Simulation summary

- VIr5 (space group Cmmm, orthorhombic): DFT-PBEsol cell volume per atom 13.8 Å3/atom
- Nb8Ag (space group I4/mmm, tetragonal), +1% equibiaxial strain in (001): PET-OMat-S (machine-learned potential) cell volume per atom 18.5 Å3/atom
- TiNiSi4 (space group R-3m, rhombohedral), ε_[11-20] = +0.75%, uniaxial: DFT (LDA) cell volume per atom 14.1 Å3/atom
- Be3Cd3S5Se (space group P3m1, trigonal): PET-OMAD-S (machine-learned potential) cell volume per atom 19.7 Å3/atom
- LiS (space group P-1, triclinic): DFT (LDA) cell volume per atom 16.6 Å3/atom
- Pd2B (space group Pnnm, orthorhombic): MACE-MPA-0 (machine-learned potential) cell volume per atom 13.1 Å3/atom; vs measured: volume 12.47 Å³/atom (diffraction)
- CaAg2Ga4 (space group I4/mmm, tetragonal): DFT-r2SCAN cell volume per atom 19.1 Å3/atom
- SrCa2Ga4 (space group Immm, orthorhombic), +1.2% equibiaxial strain in (001): DFT-HSE06 cell volume per atom 27.1 Å3/atom
- Ti2GaC (space group R3m): BLYP cell volume per atom 14.4 Å3/atom
- Hf3TiRh4As4 (space group P-43m): rSCAN cell volume per atom 17.9 Å3/atom
- TiPtAu2 (space group P4/mmm): PET-OMat-S (machine-learned potential) cell volume per atom 16.7 Å3/atom
- Ti3MoGa2 (space group P2/m, monoclinic): SevenNet-0 (machine-learned potential) cell volume per atom 16.0 Å3/atom
- CaSO4 (space group Pmn21, orthorhombic): DFT-PBEsol cell volume per atom 12.8 Å3/atom; vs measured: CaSO4 (Cmcm): volume 12.72 Å³/atom (diffraction)
- Ni2PtPd (space group P4/mmm, tetragonal): DFT-HSE06 cell volume per atom 13.6 Å3/atom
- TaNiSi (space group F-43m), +2% biaxial strain in the (001) plane: HISS cell volume per atom 14.9 Å3/atom
- LiCa2NS (space group P4/mmm, tetragonal): DFT-PBEsol cell volume per atom 17.2 Å3/atom
- Tl2SnTe (space group I-42d, tetragonal): DFT-r2SCAN cell volume per atom 39.3 Å3/atom
- LuNi2B2C (space group I4/mmm), +1.5% uniaxial strain along [001]: PET-MAD-S 1.6 (machine-learned potential) cell volume per atom 10.5 Å3/atom
- In2Al2PAs3 (space group R3m, rhombohedral): DFT-r2SCAN cell volume per atom 24.9 Å3/atom
- Cs2LiTlCl6 (space group Fm-3m, cubic), +1.5% equibiaxial strain in (001): AM05 cell volume per atom 29.3 Å3/atom
- Co5Al3 (space group Im-3m, cubic): r2SCAN+rVV10 cell volume per atom 11.3 Å3/atom
- ordered Sc0.5Al0.5N (space group P4/mmm, tetragonal), at 1.5 GPa: DFT (LDA) cell volume per atom 9.6 Å3/atom
- ZnN2F2 (space group C2/m, monoclinic): r2SCAN+D3(BJ) cell volume per atom 13.8 Å3/atom
- Zn2Hg2SSeTe2 (space group Fmm2, orthorhombic): DFT (LDA) cell volume per atom 26.6 Å3/atom